First-principles data

Formula	Space group	System	Method	Result	experiment
ScZrMo4	F-43m	-	PET-MAD-S 1.6 (machine-learned potential)	average volume per atom 18 Å^3/atom	-
Sr₃ZnN₂O	#123	lattice parameters set to Ba₃ZnN₂O values	WC	calculated bandgap 0.5 eV	-
WVSiGe	Pmm2	-	DFT (PBEsol)	heat of formation -0.1 eV atom⁻¹	-
CsRbH2S2	Pm	-	DFT (r2SCAN)	calculated bandgap 3.6 eV	-
Fe₃Ga	#71	+1% [010] uniaxial strain	PET-OMat-S (machine-learned potential)	lowest q = 0 optical phonon frequency ν_opt (minus sign if imaginary) 142.9 cm⁻¹	-
Ti₆Hf₂NbIn₃	#65	-	DFT (PBEsol)	density of states within about 0.4 eV of the Fermi energy 1.261 states/eV per atom; highest zone-center phonon frequency of the computed cell 245.6 cm⁻¹; enthalpy of mixing ΔH_mix from the P4/mmm end members Ti₂NbIn and Ti₂HfIn 3.956 meV/atom	-
ordered Sr₂OI₀.₅Br₁.₅	#8	-	DFT (r2SCAN)	average high-frequency dielectric constant 3.313; mean long-wavelength refractive index 1.820	-
CaNi2Si	Pmmn	-	r2SCAN+rVV10	average volume per atom 17 Å^3/atom	CaNi2Si (P63/mmc): volume 17.16 Å³/atom (diffraction)